Simulation summary

Crystal  Space group  System  Functional  Remark  Result  experiment
Bi2 Te3  -  two-dimensional crystal  PBEsol  -  electron affinity 4.46 eV  -
C1 Si7  -  two-dimensional crystal  PBE  -  mean distance to the nearest neighbour 2.022 Å; height between the outermost atoms 0.000 Å; lattice constant a 7.387 Å; mean distance from C to its 3 nearest neighbours 1.864 Å; mean distance from Si to its 3 nearest neighbours 2.180 Å  -
B1 N1  Fmm2  two-dimensional crystal, 3 ML  revPBE  -  calculated smallest direct gap 4.248 eV  B1 N1 (hexagonal layered, P63/mmc): smallest direct gap = 6.36 eV (film, 300 K, photocurrent excitation spectroscopy)
Al2 Co1 Ru1(001) surface  P21  d_slab = 9.3 Å  PBE  -  density of states within about 0.2 eV of the Fermi level 1.079 states/eV per atom  -
C2 Nb1 Si1(10-10) surface  P63mc  d_slab = 8.2 Å  r²SCAN  -  work function 3.91 eV  -
rock-salt ZrN(001) surface  Fm-3m  d_slab = 6.8 Å  WC  -  work function 2.21 eV  ZrN (Fm-3m): work function = 3.9 eV
3R-MoS2  R3m  sheet, 2 layers  r²SCAN+rVV10  doubtful  ionization potential 5.54 eV  MoS2 (2H monolayer, P63/mmc): ionisation energy = 6.02 eV (monolayer, UPS)
Ge1 O8 Si1 Sn2  Immm  -  SevenNet-l3i5 (machine-learned potential)  -  bulk modulus 207 GPa  -
Hf1 S6 Se2 Sn3  -  two-dimensional crystal  r²SCAN  -  electron affinity 5.77 eV  -
6H-CdI2  P-3m1  two-dimensional crystal, 2 ML  HSE06+D3(BJ)  -  ionization potential 6.93 eV  -
Al2 Ga1 In1 Se1 Te3(010) surface  Immm  d_slab = 5.8 Å  r²SCAN  -  work function 4.12 eV  -
Mo4 W1(110) surface  I4/m  d_slab = 9.9 Å  PET-MAD-S 1.6 (machine-learned potential)  -  surface energy 3.25 J/m²  -